DFT results

| compound | space group | system | functional | remark | computed band gap [eV] | measured |
|---|---|---|---|---|---|---|
| Al6P2As3Sb | Pmm2 | - | DFT-PBEsol | - | 0.54 | - |
| (100)-oriented Ti3CN2 surface | P4/nmm | 9.0 Å thin film | HSE12s | - | 0.00 | - |
| BaSrNCl | R3m | (11-20) surface, 3.9 Å film | DFT-HSE06 | - | 1.74 | - |
| WSSe | Pnma | sheet, 2 layers | HISS | - | 2.02 | WSSe (P3m1): optical gap 1.84 eV (film, 1 layer, photoluminescence band centre) |
| (110)-oriented TiVO4 surface | Pmma | 4.0 Å thin film | DFT-PBEsol | - | 0.00 | - |
| (101)-oriented Y8InSe4 surface | I4/m | 3.8 Å thin film | DFT-HSE06 | - | 0.00 | - |
| LaRhBN | P4/nmm | (001) surface, 22.4 Å film | MS0 | - | 0.00 | - |
| (001)-oriented BiGaO3 surface | Pcca | 5.0 Å thin film | vdW-DF | - | 2.20 | - |
| Ag2CuAl | P4mm | (110) surface, 8.5 Å film | DFT-PBEsol | - | 0.00 | - |
| (100)-oriented Mg13Mn surface | C2/m | 12.3 Å thin film | DFT-PBEsol | not the ground state | 0.00 | - |
| CaS2C2O6F6 | R-3 | sheet, 2 layers | HSEsol | - | 8.53 | - |
| Sb8SeS5Te6 | Cm | - | HSE06+D3(BJ) | - | 0.61 | - |
| Ba3CaMg2 | P4/mmm | (110) surface, 9.0 Å film | DFT-r2SCAN | - | 0.00 | - |
| Na2HgSnSe4 | I-42m | - | DFT (LDA) | - | 1.05 | - |
| (11-20)-oriented Zr3VIn2C2 surface | P3m1 | 6.5 Å thin film | DFT-HSE06 | - | 0.00 | - |
| Hf2CoAu | P2_1/m | - | HISS | - | 0.00 | - |
| Pt2Al | - | (100) slab, about 11 Å thick, with palladium in place of the outermost platinum | DFT-HSE06 | - | 0.00 | - |
| In2AlN3 | P-3m1 | (11-20) surface, 6.3 Å film | DFT-r2SCAN | - | 0.00 | - |
| RhPd4 | R-3m | (10-11) surface, 9.4 Å film | r2SCAN+rVV10 | - | 0.00 | - |
| HfTiAu8Zn6 | Cmmm | - | WC | - | 0.00 | - |
| Cd2AgInS4 | Cm | - | MS2 | - | 0.43 | - |
| (100)-oriented Hf3NbCN2 surface | I4mm | 11.2 Å thin film | DFT-HSE06 | - | 0.00 | - |
| NbMo3S8 | Cm | - | rVV10 | - | 0.00 | - |
| (0001)-oriented Co2Pt3Ni surface | P-3m1 | 6.4 Å thin film | PBEsol+SOC | - | 0.00 | - |
| Ti2W3 | - | (0001) slab, ~9 Å thick ({111} of the parent cubic lattice), outermost Ti replaced by Ta | DFT-HSE06 | - | 0.00 | - |
| Zr2Ti4MoN7 | C2/m | (100) surface, 9.6 Å film | DFT-HSE06 | - | 0.00 | - |
| RhSb3Se3S5 | Cm | - | HSE06+D3(BJ) | - | 0.00 | - |
| Hf2Sn3Se10 | C2/m | 2D form, thickness of 2 layers | SG4 | - | 0.00 | - |
| (11-20)-oriented Ba2SeTe surface | R-3m | 9.5 Å thin film | DFT-r2SCAN | - | 2.11 | - |
| (001)-oriented BaAgSn surface | P2_13 | 7.3 Å thin film | DFT-PBEsol | doubtful: the gap is so narrow that the bands may be crossed or inverted | 0.11 | - |
| (010)-oriented TiNb2Mo3 surface | Cmm2 | 6.8 Å thin film | DFT-HSE06 | - | 0.00 | - |
| (11-20)-oriented Ca2AgAuAs2 surface | P-6m2 | 8.8 Å thin film | HSE12s | - | 1.06 | - |